{"compound": "Pb4CdS5", "space_group": "Immm, orthorhombic", "system": "neutral Pb_S (site 1 of 3), 30-atom simulation cell", "method": "HSE", "theoretical widest band gap in the vicinity of the Fermi level [eV]": 0.464, "theoretical E_LUMO − E_HOMO [eV]": 0.000}
{"compound": "CoAu2AgIn(11-20)", "space_group": "P3m1, trigonal", "system": "8.7 Å thick layer", "method": "r2SCAN+rVV10", "remark": "doubtful: it includes the strain energy of another functional's geometry", "surface energy [J/m^2]": 1.16}
{"compound": "Ga2PSb", "space_group": "I-42d", "system": "S substituting for P, 1 in 10", "method": "HSE", "theoretical widest band gap in the vicinity of the Fermi level [eV]": 1.358, "theoretical E_LUMO − E_HOMO [eV]": 0.000}
{"compound": "triclinic La2W2O9", "method": "rev-vdW-DF2", "theoretical widest band gap in the vicinity of the Fermi level [eV]": 3.130, "theoretical E_LUMO − E_HOMO [eV]": 3.130}
{"compound": "thallium manganese chloride(001)", "space_group": "Pnma, orthorhombic", "system": "21.7 Å thick layer", "method": "HSE12s", "theoretical band gap [eV]": 3.74}
{"compound": "hexagonal barium titanate", "system": "Ag_Ti (site 1 of 2), 1 out of 6", "method": "PBE0", "remark": "doubtful: the cell's symmetry or starting geometry may have kept it from a lower structure", "theoretical widest band gap in the vicinity of the Fermi level [eV]": 1.900, "theoretical E_LUMO − E_HOMO [eV]": 1.344, "experiment": "undoped BaTiO3 (P4mm): band gap = 3.1 eV (powder, diffuse reflectance)"}
{"compound": "ordered Cd0.4Zn0.6S(100)", "space_group": "C2, monoclinic", "system": "13.2 Å thick layer", "method": "r²SCAN", "surface energy [J/m^2]": 0.92}
{"compound": "Ru2IrSi3(110)", "space_group": "P4/mmm, tetragonal", "system": "10.4 Å thick layer", "method": "PET-OMAD-S (machine-learned potential)", "surface energy [J/m^2]": 1.22}
{"compound": "LaScP", "space_group": "I4/mmm, tetragonal", "system": "Lu_Sc, 1 out of 10", "method": "GGA-PBEsol", "DOS near E_F (about ±0.4 eV) [states/eV per atom]": 1.199}
{"compound": "V8Ir(100)", "space_group": "I4/mmm, tetragonal", "system": "17.8 Å thick layer", "method": "HSE", "theoretical band gap [eV]": 0.00}
{"compound": "ordered Ta0.5Nb0.5P", "space_group": "Pc, monoclinic", "system": "neutral V_P (next to 1 Nb and 5 Ta), 32-atom simulation cell", "method": "HSE", "theoretical E_LUMO − E_HOMO [eV]": 0.000}
{"compound": "ordered Hf0.25Zr0.75S2", "space_group": "R-3m, rhombohedral", "system": "atomically thin sheet, layer number N = 1", "method": "HSE06+D3", "ionization potential [eV]": 7.07}
{"compound": "CdZn5O6", "space_group": "P31m, trigonal", "system": "neutral Cd_Zn (site 1 of 2), 36-atom simulation cell", "method": "B1WC", "theoretical widest band gap in the vicinity of the Fermi level [eV]": 1.734, "theoretical E_LUMO − E_HOMO [eV]": 1.734}
{"compound": "In3AlP2As2", "space_group": "Fmm2, orthorhombic", "method": "r²SCAN", "arithmetic mean of the Voigt and Reuss shear moduli [GPa]": 35.36, "Hill-averaged Young's modulus [GPa]": 90.38, "ν_H": 0.278, "Vickers hardness H_V from an empirical formula [GPa]": 5.340, "longitudinal sound speed in the polycrystalline material [km s⁻¹]": 4.926, "polycrystalline transverse sound velocity [km s⁻¹]": 2.732}
{"compound": "RuNi3Si8", "space_group": "Fmmm, orthorhombic", "system": "neutral Ni_i, pure-element reservoirs, 24-atom supercell", "method": "DFT-LDA", "remark": "doubtful: it includes the strain energy of another functional's geometry", "defect formation energy [eV]": -0.22}
{"compound": "YbAl3", "system": "(311) film, about 8 Å thick, with In for the outermost Al", "method": "GGA-PBEsol", "remark": "doubtful", "DOS near E_F (about ±0.2 eV) [states/eV per atom]": 0.916}
{"compound": "AlAsSe3", "space_group": "C2/m, monoclinic", "system": "neutral Al_As, pure-element reservoirs, 30-atom supercell", "method": "DFT-LDA", "remark": "doubtful: it includes the strain energy of another functional's geometry", "defect formation energy [eV]": -1.59}
{"compound": "RuRh4Pt7", "space_group": "P-3m1, trigonal", "system": "Pd_Rh (site 1 of 2), Pd doping level: 6.25%", "method": "optB88-vdW", "DOS near E_F (about ±0.4 eV) [states/eV per atom]": 1.534}
{"compound": "V3WAl2C2", "space_group": "P3m1, trigonal", "system": "neutral W_Al (next to 6 Al and 6 V), pure-element reservoirs, 32-atom supercell", "method": "HSE", "remark": "doubtful: it includes the strain energy of another functional's geometry", "defect formation energy [eV]": 1.44}
{"compound": "Sr5Bi3", "space_group": "P6_3/mcm, hexagonal", "method": "HISS", "remark": "doubtful: a missing or small moment may come from starting with too little spin, or none", "DOS near E_F (about ±0.4 eV) [states/eV per atom]": 0.232}
{"compound": "Cs2MoBr6", "space_group": "Fm-3m, cubic", "system": "Te_Br, 1 out of 24", "method": "GGA-PBEsol", "ΔE_sub [eV]": 1.67}
{"compound": "Rh3Sn(100)", "space_group": "I4/mmm, tetragonal", "system": "7.9 Å thick layer", "method": "WC", "remark": "doubtful: it includes the strain energy of another functional's geometry", "surface energy [J/m^2]": 2.01}
{"compound": "CoAl5", "space_group": "P3m1, trigonal", "system": "neutral N_i, 48-atom simulation cell", "method": "GAM", "DOS near E_F (about ±0.4 eV) [states/eV per atom]": 0.473, "spin polarization near E_F [%]": -26.16, "total spin moment per cell [μB]": 6.237, "maximum atom-resolved spin moment [μB]": 0.975}
{"compound": "Pt8Zn3", "space_group": "C2/m, monoclinic", "method": "GGA-PBEsol", "DOS near E_F (about ±0.4 eV) [states/eV per atom]": 0.798}
{"compound": "Nb2V3Rh", "space_group": "P6_3/mmc, hexagonal", "method": "HSE", "enthalpy of formation [eV/atom]": -0.30}
{"compound": "Tl2WBr6(101)", "space_group": "I4/m, tetragonal", "system": "17.6 Å thick layer", "method": "r²SCAN", "surface energy [J/m^2]": 0.08}
{"compound": "InB3N4(11-20)", "space_group": "P3m1, trigonal", "system": "5.5 Å thick layer", "method": "HSE12s", "remark": "doubtful: this k-mesh is coarse for a metal", "electron affinity [eV]": 3.72}
{"compound": "ordered Sn0.25Si0.25Ge0.5", "space_group": "P3m1, trigonal", "system": "neutral V_Ge (next to 3 Ge and 1 Sn), 32-atom simulation cell", "method": "DFT-LDA", "DOS near E_F (about ±0.4 eV) [states/eV per atom]": 0.214}
{"compound": "Lu3InO6", "space_group": "R-3, rhombohedral", "method": "r²SCAN", "volume [Å³/atom]": 13.9}
{"compound": "Y4ScAg5(110)", "space_group": "P4/mmm, tetragonal", "system": "5.0 Å thick layer", "method": "r²SCAN", "DOS near E_F (about ±0.2 eV) [states/eV per atom]": 1.051}
{"compound": "elpasolite Rb2NaCuF6", "method": "HSE", "theoretical widest band gap in the vicinity of the Fermi level [eV]": 5.018, "theoretical E_LUMO − E_HOMO [eV]": 3.897, "maximum atom-resolved spin moment [μB]": 1.212}
{"compound": "BaZnCl4(001)", "space_group": "Pbcn, orthorhombic", "system": "6.8 Å thick layer", "method": "r²SCAN", "ionization potential [eV]": 8.12}